DFT results

compound & space group & case & method & remark & result & experiment \\
\hline
fluorite CaF$_{2}$ & - & - & vdW-DF3-opt2 & - & isotropic shear modulus 42.0 GPa; Young's modulus of a randomly oriented polycrystal 108 GPa; isotropic Poisson's ratio 0.289; elastic stiffness coefficient c$_{11}$ 166 GPa; elastic stiffness coefficient c$_{12}$ 45.7 GPa; elastic stiffness coefficient c$_{13}$ 45.7 GPa & shear modulus = 42.74 GPa (fluorite, 298 K, Hill average of single-crystal constants, pulse ultrasonic), Young's modulus = 103 GPa, Poisson's ratio = 0.29 (cubic, polycrystal, 293 K), C11 = 164.2 GPa (single crystal, 298 K), C12 = 43.98 GPa (single crystal, 298 K) \\
jamesonite Pb$_{4}$FeSb$_{6}$S$_{14}$ & - & - & LDA & of the electrons alone, at long wavelengths & refractive index 4.69; optical birefringence 0.944 & - \\
tetragonal La$_{2}$O$_{2}$Te & I4/mmm, #139 & - & BLYP & - & cell parameter a 4.199 Å; c-axis lattice parameter 13.503 Å & a = 4.113, c = 13.08 Å (diffraction) \\
beta-MnB & - & - & rVV10 & - & ΔE$_{f}$ -0.4 eV/atom & formation enthalpy = -75.31 kJ/mol, or -0.3903 eV/atom (298 K) \\
CsH2PO4 & P21/m & - & revPBE+D3, Reuss's bound, as under hydrostatic pressure & - & bulk modulus 20 GPa & - \\
CdCr$_{2}$Se$_{4}$ spinel & - & - & r2SCAN & - & ΔE$_{f}$ -0.8 eV/atom & - \\
orthorhombic EuF$_{3}$ & Pnma, #62 & - & LDA & - & ΔE$_{f}$ -3.9 eV/atom & formation enthalpy = -1584 kJ/mol \\
double perovskite Ba$_{2}$EuSbO$_{6}$ & - & - & PBE0 & of the electrons alone, at long wavelengths & refractive index 1.97; optical birefringence 0.00655 & - \\
Gd4GaSbS9 & Aea2 & - & r²SCAN0 & - & calculated energy gap 4.0 eV & band gap = 2.41 eV (orthorhombic) \\
rhombohedral Cr$_{2}$(SO$_{4}$)$_{3}$ & R$\bar{3}$, #148 & - & r²SCAN+rVV10 & - & crystal cohesive energy 4.76 eV/atom & - \\
cubic HoIr & Pm$\bar{3}$m, #221 & - & AM05 & - & ΔE$_{f}$ -0.8 eV/atom & formation enthalpy = -0.836 eV/atom (298 K, high temperature calorimetry) \\
tetragonal Na$_{2}$Ti$_{2}$As$_{2}$O & I4/mmm, #139 & - & r2SCAN & - & volume 18 Å^3/atom & - \\
inverse spinel CuFe2O4 & Imma & - & revPBE & - & volume 11 Å^3/atom & - \\
zircon-type YAsO4 & I41/amd & on the r2SCAN structure & PBE0 & - & calculated energy gap 6.9 eV & - \\
monoclinic CdP$_{4}$ & P2$_{1}$/c, #14 & - & PBEsol & - & ΔE$_{f}$ -0.1 eV/atom & - \\
monoclinic CrS & C2/c, #15 & - & B3LYP & - & cell parameter a 4.147 Å; lattice parameter b 5.914 Å; c-axis lattice parameter 6.458 Å; beta 108.06 ° & - \\